calcium manganese palladium germanide (CaMnPdGe2) (I-4m2); DFT-r2SCAN; volume: 18.6 Å³/atom
TaNb7 intermetallic (I4/mmm); DFT-r2SCAN; volume: 18.0 Å³/atom
FeAl3 intermetallic (P42/mnm); DFT-r2SCAN; volume: 15.2 Å³/atom
TiV2Pt9 intermetallic (P4/mmm); DFT-r2SCAN; volume: 14.9 Å³/atom
barium copper indium phosphide (BaCuInP2) (C2/m); DFT-r2SCAN; volume: 24.4 Å³/atom
Mg7InSn2 intermetallic (I4/mmm); DFT-r2SCAN; volume: 24.4 Å³/atom
Co6RhPt intermetallic (P-6m2); DFT-r2SCAN; volume: 11.8 Å³/atom
Ca2AlGeP (P21/m); DFT-r2SCAN; volume: 23.8 Å³/atom
C20H13BrO2S (P-1); r²SCAN+rVV10; volume: 10.4 Å³/atom
ScAl3 intermetallic (P63/mmc); DFT-r2SCAN; volume: 17.1 Å³/atom
MoMn8Ru3 (P3m1); DFT-r2SCAN; volume: 12.9 Å³/atom
yttrium bismuth arsenide (Y4BiAs3) (P63/mmc); r²SCAN+rVV10; volume: 26.0 Å³/atom
strontium lanthanum selenide (SrLaSe2) (P4/mmm); r²SCAN+rVV10; volume: 28.9 Å³/atom
LaSc2Zn6 intermetallic (P6/mmm); DFT-r2SCAN; volume: 18.9 Å³/atom
K2NpS3 (C2/m); r²SCAN+rVV10; volume: 27.2 Å³/atom
MgSb (Pbca); r²SCAN+rVV10; volume: 26.8 Å³/atom
magnesium aluminum germanide (Mg3Al4Ge2) (P-62m); DFT-r2SCAN; volume: 18.5 Å³/atom
CuAuGa (Ama2); DFT-r2SCAN; volume: 14.8 Å³/atom
C18H32CuN2O8P2 (P-1); r²SCAN+rVV10; volume: 8.7 Å³/atom
La3Ni4Al2 (C2/m); DFT-r2SCAN; volume: 19.9 Å³/atom
lanthanum iron silicide (La3Fe2Si4) (C2/m); DFT-r2SCAN; volume: 21.2 Å³/atom
C15H14O2 (P-1); r²SCAN+rVV10; volume: 9.0 Å³/atom
Ce2Ru2Al (Cmce); DFT-r2SCAN; volume: 20.5 Å³/atom
lanthanum yttrium palladium selenide (LaYPdSe3) (P21/m); DFT-r2SCAN; volume: 24.6 Å³/atom
Na5LuW4O16 (I41/a); DFT-r2SCAN; volume: 13.9 Å³/atom; vs experiment: volume 14.07 Å³/atom (diffraction)
C8H8N2 (P212121); r²SCAN+rVV10; volume: 8.9 Å³/atom
mercury tantalum bromide (Hg2TaBr5) (I4mm); r²SCAN+rVV10; volume: 32.8 Å³/atom
Li2UO3 (Cmmm); r²SCAN+U; volume: 12.8 Å³/atom
CsH5P2O6 (C2/c); DFT-r2SCAN; volume: 13.4 Å³/atom; vs experiment: volume 13.17 Å³/atom (150 K, diffraction)
sodium lead chloride (Na4PbCl6) (Cmcm); DFT-r2SCAN; volume: 23.7 Å³/atom
Na2Cr(CO3)(SO4) (P21/m); r²SCAN+U; volume: 13.2 Å³/atom
KSmHP3O10 (P-1); DFT-r2SCAN; volume: 13.2 Å³/atom